Within PW91, Ge1 Pt3 Si3 Zr1 (Pm) (remark: doubtful: it includes the strain energy of another functional's geometry) is found to have a formation enthalpy of -0.50 eV/atom. Ga3As2Sb (P3m1) (on the lattice of In3As2Sb) was studied in HSE03, where its theoretical E_gap equals 0.00 eV. Within r2SCAN, Ge2 Si1 (I-4m2) ((110)-plane biaxial strain: +1%) is found to have a reciprocal of the direction-averaged inverse hole effective mass of 0.118 m₀, an E(ε) − E(0) of 1.856 meV per atom and an average in-plane normal stress (+ tensile, − compressive) of 1.504 GPa. C5 Nb1 Ta2 W2 (R-3m) (at a pressure of 10 GPa) was studied in PBEsol, where its V/N equals 10.4 A^3/atom. CuPt-ordered In2AsSb was studied in PBE, where its V/N equals 33.0 A^3/atom. CdGa2SiO6 (P-6m2) was studied in SevenNet-l3i5 (machine-learned potential), where its second-order elastic constant C11 equals 107.7 GPa, its second-order elastic constant C12 equals 253.2 GPa, its second-order elastic constant C13 equals 29.98 GPa, its second-order elastic constant C33 equals 20.55 GPa and its second-order elastic constant C44 equals 17.06 GPa. Within PBE+U, Ag1 Cr1 F6 Ni1 (C2/c) is found to have a formation enthalpy of -2.36 eV/atom. Si4 Ta2 Ti1 W1 (Pmm2) was studied in TPSS, where its near-Fermi-level density of states (DOS, window half-width ≈ 0.2 eV) equals 0.432 states/eV per atom. InGa2AlAs4 (Pm) was studied in HSE06@PBE, where its theoretical E_gap equals 1.28 eV. zinc blende SiGe (F-43m) was studied in PBEsol, where its mass per unit volume equals 3.940 g/cm³, its average nearest-neighbor distance equals 2.398 Å, its a-axis length equals 5.537 Å and its shortest Si–X distance (X any atom) equals 2.398 Å. Within PBE+D3(BJ), WSSe (P-6m2) (remark: without LO-TO splitting) is found to have a highest-frequency Γ mode without LO–TO splitting of 424 cm-1. In experiments on WSSe (Janus 2H-type monolayer, P3m1), the highest zone-centre phonon is 420 cm⁻¹ (monolayer, 298 K, Raman). Within SCAN, C3 Cr2 N3 Zr4 (P4mm) (NM calculation) is found to have a near-Fermi-level density of states (DOS, window half-width ≈ 0.4 eV) of 0.687 states/eV per atom and a total energy with respect to the ferromagnetically initialized calculation of 454.4 meV per Cr atom. Within PBEsol, Al8 Mo1 Ti3 (Imm2) is found to have an a-axis length of 3.901 Å, a b-axis length of 3.923 Å, a length of lattice vector c of 24.08 Å, a mass per unit volume of 4.103 g/cm³, an average nearest-neighbor distance of 2.686 Å and a distance from titanium to the closest atom in its first coordination shell of 2.696 Å. Within MACE-MPA-0 (machine-learned potential), Al2 La1 O6 Ti1 (I-42m) is found to have a V/N of 10.3 A^3/atom. Al4 Ga1 P5 (Imm2) was studied in GFN1-xTB (tight binding) (remark: without LO-TO splitting), where its highest-frequency Γ mode without LO–TO splitting equals 401 cm-1. Within PET-MAD-S 1.6 (machine-learned potential), a sheet of TiSnSSe3 (+1% uniaxial strain along a shortest lattice vector) is found to have an E(ε) − E(0) of 0.621 meV per atom and a σ2D (uniaxial, tensile positive) of 0.504 N/m.